Simulation summary

- β-Si3N4 (P63/m), +1.6% biaxial strain in the (11-20) plane: HSE06@PBE computed smallest direct gap 5.806 eV; vs lab value: unstrained Si3N4 (Fd-3m): band gap 4.85 eV (powder, soft X-ray emission and absorption)
- pyrite-type ruthenium disulfide: GW (G₀W₀@PBE) computed band gap 0.58 eV; vs lab value: band gap 1.22 eV (single crystal, optical absorption)
- CaZnFe4O8 (R3m), -4.5% uniaxial strain along [1-100], other dimensions held: GGA-PBE (remark: doubtful: the cells may differ in a second way, such as a distortion that only some of them made, so their differences needn't come from the stated change) mean distance to the nearest neighbour 1.933 Å, shortest distance from Fe to its first shell of neighbours 1.883 Å, longest distance from Fe to its first shell of neighbours 2.253 Å
- tin disulfide (Fd$\bar{3}$m): PBE+D3(BJ) energy of formation -0.52 eV/atom; vs lab value: SnS2 (berndtite, P-3m1): formation enthalpy -40 kcal/mol
- HfSSe (P2/m), (100) in-plane biaxial strain of +1.5%: rev-vdW-DF2 lowest optical phonon at the zone centre (negative if imaginary) 38.72 cm⁻¹
- HgZn$_5$STe$_5$ (P3m1): r²SCAN shear modulus (Hill average) 21.76 GPa, Young's modulus (Hill average) 56.99 GPa, elastic constant C11 77.68 GPa, elastic constant C12 37.05 GPa, elastic constant C13 29.52 GPa
- ZrTiSe$_4$ (P$\bar{4}$m2): GGA-PBEsol volume 21.9 Å³/atom; vs lab value: ZrTiSe4 (P2/m): volume 23.13 Å³/atom (diffraction)
- SnGe$_3$ (P$\bar{4}$m2), (110) in-plane biaxial strain of -1%: GGA-PBEsol lattice constant a 4.167 Å, lattice constant c 5.853 Å, density 5.500 g/cm³, mean distance to the nearest neighbour 2.518 Å, shortest distance from Sn to its first shell of neighbours 2.606 Å, longest distance from Sn to its first shell of neighbours 2.606 Å
- Y$_6$TaNbO$_{14}$ (C2/m), (010) in-plane biaxial strain of +0.75%: r²SCAN (remark: doubtful) mean electron mass 2.62 m_e
- InGa$_2$PAs$_2$ (Imm2): PET-OMAD-S (machine-learned potential) energy of formation -0.29 eV/atom
- MgTaNbO6 (P-421m), +1.5% biaxial strain in the (100) plane: SevenNet-l3i5+D3(BJ) (machine-learned potential) energy relative to the unstrained cell 4.031 meV/atom, mean in-plane stress, positive in tension 3.720 GPa
- wurtzite indium nitride (P6$_3$mc): GGA-PBE (remark: doubtful) shear modulus (Hill average) 52.88 GPa, Young's modulus (Hill average) 138.9 GPa, elastic constant C11 201.4 GPa, elastic constant C12 96.26 GPa, elastic constant C13 77.18 GPa, elastic constant C33 210.9 GPa; vs lab value: C12 104 GPa (298 K); InN (P63mc): C11 225 GPa (film, grazing-incidence inelastic x-ray scattering), C13 108 GPa (film, grazing-incidence inelastic x-ray scattering), C33 265 GPa (film, grazing-incidence inelastic x-ray scattering)
- LaScO3 (P-3m1): MACE-MPA-0 (machine-learned potential) (remark: doubtful: the cell is unstable against strain in DFT) elastic constant C11 103.0 GPa, elastic constant C12 207.5 GPa, elastic constant C13 88.68 GPa, elastic constant C33 171.5 GPa, elastic constant C44 45.40 GPa
- TiSi2O6 (C2/c): GGA-PBE (remark: doubtful) mean electron mass 6.65 m_e
- Tl$_3$Cl$_2$I (P$\bar{6}$m2): GGA-PBE computed smallest direct gap 2.111 eV
- CaCdO$_2$ (P4/mmm): CHGNet 0.3.0 (machine-learned potential) volume 14.7 Å³/atom